Computed values

ordered InP0.5As0.5 [#115] by GW (G0W0 from PBE) -> computed lowest direct band-gap energy E_dir 0.602 eV
rutile TiO2 [P42/mnm], +1% uniaxial strain along [001] by GW (G0W0 from PBE) -> computed lowest direct band-gap energy E_dir 3.131 eV [lab value: unstrained TiO2 (rutile, P42/mnm): smallest direct gap 3.2 eV]
alpha-beryllium chloride [#72] by HSE06 -> computed lowest direct band-gap energy E_dir 8.128 eV
rutile tin dioxide [#136] by PBE0@PBE -> computed lowest direct band-gap energy E_dir 3.435 eV [lab value: band gap 3.8 eV (rutile, powder, UV-vis-NIR diffuse reflectance)]
Pb4S4SnTe [#160], +4.5% [010] uniaxial strain by HSE03 (remark: doubtful: the gap is so narrow that the bands may be crossed or inverted) -> computed lowest direct band-gap energy E_dir 0.431 eV
AsCl4Cu [#12] by r²SCAN+D3(BJ)-ATM -> computed lowest direct band-gap energy E_dir 0.450 eV
O5TaV [#11], (001) plane strained biaxially by +2.4% by PBE+D3(BJ) -> computed lowest direct band-gap energy E_dir 2.022 eV
As3GaIn2 [#119] by HSE06+D3(BJ) -> computed lowest direct band-gap energy E_dir 0.318 eV